Task: estimate the PBEsol result for Pb2Hg2SSe3 in P3m1.
Answer: E_f -0.2 eV/atom

Q: What does r2SCAN give for Au3AgSn3 in Cm (+1% biaxial strain in the (100) plane)?
A: The strain along the (100) plane normal is -1.321 %.

Q: What does r2SCAN give for MnFe15 in Pm-3m (remark: doubtful)?
A: The E_f is 0.0 eV/atom.

Q: What does PBEsol give for Cu6GeO8 in Fm-3m (at 6 GPa)?
A: The density of states N(E) averaged over approximately E_F ± 0.4 eV is 0.416 states/eV per atom.

Q: What does PBEsol give for Ti6C3N2 in C2/m (-3% biaxial strain in the (010) plane, other dimensions held)?
A: The calculated band-gap energy is 0.0 eV.

Task: estimate the MS1 result for PuSi2 in Cmmm.
Answer: maximum site-projected spin moment 5.113 μ_B

Task: estimate the r2SCAN result for SbNiH6 in R-3 (at 3 GPa).
Answer: volume 9 Å³ per atom

Q: What does r2SCAN give for In2GaP2As in Immm?
A: The volume is 20 Å³ per atom.

Q: What does PBEsol give for PdInSn in P4mm (at 4 GPa)?
A: The volume is 20 Å³ per atom.

Q: What does PET-OMat-S (machine-learned potential) give for In2Ga5As6Sb in R3m?
A: The incompressibility is 52 GPa.

Task: estimate the PBEsol result for Mn3Co2PtRu2 in Fmm2 (remark: not the ground state).
Answer: total magnetic moment per atom 0.0 μB/atom

Q: What does HSE06 give for chalcopyrite CuBSe2 (-4.5% biaxial strain in the (001) plane, other dimensions held)?
A: The average nearest-neighbour interatomic distance is 2.097 Å, the shortest Se–X distance (X in the first shell) is 2.026 Å and the longest Se–X distance (X = first-shell neighbor) is 2.026 Å.

Q: What does r2SCAN give for FePtNi in Amm2?
A: The total magnetic moment per atom is 1.4 μB/atom.

Q: What does PET-OMAD-S (machine-learned potential) give for Ti2RuSi2 in P4/mbm (-1.6% uniaxial strain along [100])?
A: The volume is 14 Å³ per atom.

When unstrained MoO3 (Pnma) is measured, the volume is 12.69 Å³/atom (diffraction).
Q: What does rev-vdW-DF2 give for MoO3 in Cmcm (-1.6% biaxial strain in the (100) plane)?
A: The volume is 12 Å³ per atom.

Task: estimate the optB88-vdW result for hcp Cd in P63/mmc (at 3 GPa) (remark: doubtful).
Answer: mean magnitude of the group velocity on the Fermi surface 11.80 10⁵ m/s